Simulation summary

Compound; Space group; System; Theory; Remark; Result; measured
CuCoBa2N; P4/mmm, no. 123; -; GGA-PBEsol; -; enthalpy of formation -0.3 eV per atom; -
TaNbB4; Cmmm; -; r2SCAN meta-GGA; -; "density of states within about 0.4 eV of the Fermi energy 0.304 states/eV per atom; ΔE vs. P6/mmm order -0.009 meV atom⁻¹"; -
RuCa2AsO6; C2/m, no. 12; -; HSE06 hybrid DFT; doubtful; computed electronic band gap 1.4 eV; -
Zr7PtSi8; Cm; -; PET-OMAD-S (machine-learned potential); -; atomic volume 17 Å^3/atom; -
Cu5Au6; Immm, no. 71; -; EAM (force field); -; atomic volume 15 Å^3/atom; -
C4H6O2; Fdd2, no. 43; -; LAK; -; average electron effective mass 1.60 mₑ; -
C18H10Cl2As2O4; P2_1/c, no. 14; -; HISS+SOC; -; computed electronic band gap 0.0 eV; -
MnZn4Se4Te; I-4, no. 82; fixed Cd4MnSe4Te cell; r2SCAN+rVV10; -; max. atomic spin moment m_s 4.610 μB; -
rock-salt titanium carbide; Fm-3m, no. 225; -0.5% [110] uniaxial strain; PET-OMAD-S (machine-learned potential); -; atomic volume 10 Å^3/atom; unstrained TiC (Fm-3m): volume = 10.13 Å³/atom (diffraction)
Al7NiCu2Ru4; C2/m, no. 12; -; HSE06 hybrid DFT; -; computed electronic band gap 0.0 eV; -
CaCuO2; P4/mmm; -; HSE06 hybrid DFT; -; computed electronic band gap 0.0 eV; band gap = 1.5 eV
FeNi2B; Pnma; +1% biaxial strain in the (001) plane; DFT-LDA; -; computed electronic band gap 0.0 eV; -